First-principles data

r²SCAN run on LaO6OsSr2 in Pc finished: computed lowest direct bandgap = 1.61 eV
HSE06 run on O4Pb2ThXe in P4/mmm finished: computed lowest direct bandgap = 3.34 eV
HSE06 run on AlReSi in P4/nmm finished: computed lowest direct bandgap = 1.65 eV
HSE06 run on BaSrHf2Te6 in Pmn21 finished: computed lowest direct bandgap = 0.27 eV
r2SCANh run on B3LiO5 in Amm2 finished: computed lowest direct bandgap = 4.54 eV, density ρ = 2.19 g cm⁻³, energy relative to the most stable decomposition products = 176 meV atom⁻¹; vs lab value: B3LiO5 (Pna21): band gap = 7.75 eV (298 K, direct), density = 2.47 g/cm³ (298 K)
PBE0 run on AsF6K in F-43m finished: computed lowest direct bandgap = 9.24 eV, density ρ = 2.55 g cm⁻³
r2SCAN+rVV10 run on CuFeI3 in C2221 finished: computed lowest direct bandgap = 0.79 eV
HSE06 run on Br3I4Ta3Te in P3m1 finished: computed lowest direct bandgap = 1.44 eV
r2SCAN+U run on MnFeIn2O6 in P1 finished: computed lowest direct bandgap = 1.29 eV
HSE06 run on As4Sn3 in P-43m finished: computed lowest direct bandgap = 1.20 eV
HSE06 run on CuF6In in P42nm finished: computed lowest direct bandgap = 4.08 eV, density ρ = 4.51 g cm⁻³
r²SCAN run on KIn3S4 in R-3m finished: computed lowest direct bandgap = 1.78 eV
HSE06 run on TlLu6Sc5O18 in Pc finished: computed lowest direct bandgap = 3.79 eV, computed E_g (with SOC) = 3.79 eV, density ρ = 7.99 g cm⁻³, energy relative to the most stable decomposition products = 61 meV atom⁻¹
HSE06 run on F14K4Sb2Sn in P-1 finished: computed lowest direct bandgap = 5.73 eV
HSE06 run on AgAlAs4Si2 in I-4 finished: computed lowest direct bandgap = 1.49 eV
HSE06 run on LiAs in P21/c finished: computed lowest direct bandgap = 1.24 eV
HSE06 run on BaCl6Hf in P42/m finished: computed lowest direct bandgap = 5.32 eV
r2SCAN+U run on K2Mn3O9V2 in P-3m1 finished: computed lowest direct bandgap = 0.31 eV
HSE06 run on Rb2ZnTe2 in Ibam finished: computed lowest direct bandgap = 2.90 eV
HSE06 run on Cl2CsKO8 in R-3m finished: computed lowest direct bandgap = 8.05 eV
HSE06 run on GaH4Na in I-4 finished: computed lowest direct bandgap = 6.62 eV
HSE06 run on AlClS in Iba2 finished: computed lowest direct bandgap = 5.68 eV
r2SCAN+U run on Li5Mn4O10 in C2 finished: computed lowest direct bandgap = 1.14 eV
r2SCAN+U run on γ-LiFeO2 in I41/amd finished: computed lowest direct bandgap = 2.58 eV
HSE06 run on ClLaP in P21/c finished: computed lowest direct bandgap = 1.88 eV
HSE06 run on Br4CdV in P2/m finished: computed lowest direct bandgap = 3.22 eV
r2SCAN+rVV10 run on FeGa2O4 in I41/amd finished: computed lowest direct bandgap = 0.31 eV
HSE06 run on Ge3Ir2Pt2S5 in P1 finished: computed lowest direct bandgap = 0.91 eV
HSE06 run on MgS4 in C2 finished: computed lowest direct bandgap = 3.47 eV
r²SCAN run on SiO2 in Pmc21 finished: computed lowest direct bandgap = 6.58 eV; vs lab value: SiO2 (P42/mnm): optical gap = 8.75 eV (single crystal, 290 K, optical absorption threshold)
PBE run on Fe2O2(CO3) in Cc finished: computed lowest direct bandgap = 1.07 eV
HSE06 run on CsBaTa2S6 in P-6 finished: computed lowest direct bandgap = 0.89 eV